## Na2CuPS4 (I-42m)
PBEsol results
calculated band gap: 1.32 eV

## CaMnF6 (P312)
PET-OMat-S+D3(BJ) (machine-learned potential) results
remark: without LO-TO splitting
highest phonon wavenumber at q = 0 (without LO–TO splitting): 584 cm-1

## ordered YTe0.5S0.5 (R-3m)
PBEsol results
ΔHf: -1.79 eV per atom

## fcc Pd
PET-OMat-S (machine-learned potential) results
average volume per atom: 15.3 Å^3/atom
measured: volume 14.75 Å³/atom (diffraction)

## VPd6In (P4/mmm), at 2.5 GPa
TM results
magnetic moment: 0.10 Bohr magnetons per atom

## monoclinic Cu2GeS3, +3.38% shear strain between [001] and [010]
HSE06 results
calculated min. direct gap: 1.425 eV
strain energy: 2.586 meV atom⁻¹
shear stress: 1.332 GPa
measured: unstrained Cu2GeS3 (Cc): band gap 1.59 eV (exciton photoluminescence)

## CuV2Se6 (C2/m)
r2SCAN+rVV10 results
mean distance between the vanadium site and the 7 closest atoms: 2.528 angstrom

## KMn2F7 (Cmmm)
MGGAC results
largest single-site spin moment (m_max): 3.790 μB

## Fe3AlInSi3 (P-1), -1% biaxial strain in the (001) plane
TASK results
calculated band gap: 0.25 eV

## SnGe3Se3Te (Pm)
rev-vdW-DF2 results
calculated band gap: 0.50 eV

## FeCuGa2 (P4/mmm), +1.2% uniaxial strain along [001]
PBEsol results
μ_orb of the most magnetic element: 0.074 μB
strain energy: 0.194 meV atom⁻¹
uniaxial normal stress (compression negative): 0.740 GPa

## Ta4Os (I4/m)
HSE06 results
remark: without LO-TO splitting
highest phonon wavenumber at q = 0 (without LO–TO splitting): 203 cm-1

## WMo2NbSe8 (P3m1)
SevenNet-0 (machine-learned potential) results
remark: doubtful: it includes the strain energy of another functional's geometry
ΔHf: -0.72 eV per atom

## C10H4F3NO2S (P21/c), at 8 GPa
LDA results
remark: doubtful
electron band mass: 7.57 m0

## ZrPt6Cu (P4/mmm), at 16 GPa
LDA results
589 nm reflectivity: 58.83 %
refractive index at a wavelength of 589 nm: 4.497
imaginary refractive index (589 nm): 3.671
refractive index at a wavelength of 193 nm: 1.336
imaginary refractive index (193 nm): 1.882

## SiSn (P4122)
HSE06 results
average volume per atom: 26.8 Å^3/atom

## ordered Hf0.75Zr0.25O2 (Cc)
r2SCAN results
ΔHf: -3.78 eV per atom

## La2GeBr2 (P-3m1)
vdW-DF-C09 results
remark: without LO-TO splitting
highest phonon wavenumber at q = 0 (without LO–TO splitting): 185 cm-1

## Y2Ag2Cd3 (C2/m)
LDA results
remark: doubtful: it includes the strain energy of another functional's geometry
ΔHf: -0.33 eV per atom

## Pb6SiS8 (F-43m)
SG4 results
electron band mass: 0.44 m0

## AgInSn (F-43m)
LDA results
average volume per atom: 24.4 Å^3/atom

## Ni2Sn3 (P-3m1)
HSE06 results
remark: doubtful: it includes the strain energy of another functional's geometry
ΔHf: -0.09 eV per atom

## V2PdAu (P4/mmm)
PET-OMat-S (machine-learned potential) results
wavenumber of the lowest-lying optical phonon at the Brillouin zone centre (negative if imaginary): 65.46 cm-1

## Cu2CdSiTe3S (Pc)
PBEsol results
average volume per atom: 25.0 Å^3/atom